Computed values

When Al5 Co1 Nb1 Ru5 (I-4m2) is calculated with PBEsol, the atomic volume is 13.3 Å3/atom.
We ran PBEsol on TaRu7 (Fm-3m) and found that its atomic volume is 13.8 Å3/atom.
We ran r2SCAN+D3(BJ) on In4Ga2Te3Se3 (P3m1) (at 2 GPa) and found that its atomic volume is 28.9 Å3/atom.
We ran r2SCAN+D3(BJ) on Hf2 S10 Sn1 Ti2 (C2/m) (+0.8% biaxial strain in the (100) plane) and found that its atomic volume is 21.4 Å3/atom.
When Ti3Pd3GeSi2 (Imm2) is calculated with r2SCAN, the atomic volume is 16.9 Å3/atom.
We ran BEEF-vdW on Al2 Ti2 W1 (C2/m) (at 10 GPa) and found that its atomic volume is 15.1 Å3/atom.
We ran PBEsol on Al1 As4 Ga6 P3 (Imm2) and found that its atomic volume is 21.6 Å3/atom.
We ran HSE06 on Cd1 Mg1 Pb1 S4 Sn1 (I-4) and found that its atomic volume is 29.1 Å3/atom.
We ran rev-vdW-DF2 on TiSb2O6F2 (P-3m1) and found that its atomic volume is 14.2 Å3/atom.
In experiments on S (Fddd), the volume is 25.76 Å³/atom (298 K, diffraction). When sulfur (S) (Cmme) is calculated with HSE06+D3, the atomic volume is 26.0 Å3/atom.
We ran r2SCAN on C1 Ga2 V6 (I4/mmm) (+0.75% biaxial strain in the (100) plane) and found that its atomic volume is 12.7 Å3/atom.
We ran SevenNet-l3i5 (machine-learned potential) on IrCuC4 (Cmmm) and found that its atomic volume is 11.0 Å3/atom.
When Cr1 Rb3 Se4 (I-43m) is calculated with SevenNet-l3i5 (machine-learned potential), the atomic volume is 36.4 Å3/atom.
In experiments on K2GeF6 (P-3m1), the volume is 14.13 Å³/atom (diffraction). When trigonal potassium hexafluorogermanate is calculated with PBEsol, the atomic volume is 14.2 Å3/atom.
When KO4Cl (Pnma) is measured, the volume is 14.80 Å³/atom (120 K, diffraction). We ran PBEsol on KO4Cl (P42/nmc) and found that its atomic volume is 16.0 Å3/atom.
When Al1 Fe6 Ga2 (C2/m) is calculated with MACE-MPA-0 (machine-learned potential), the atomic volume is 12.5 Å3/atom.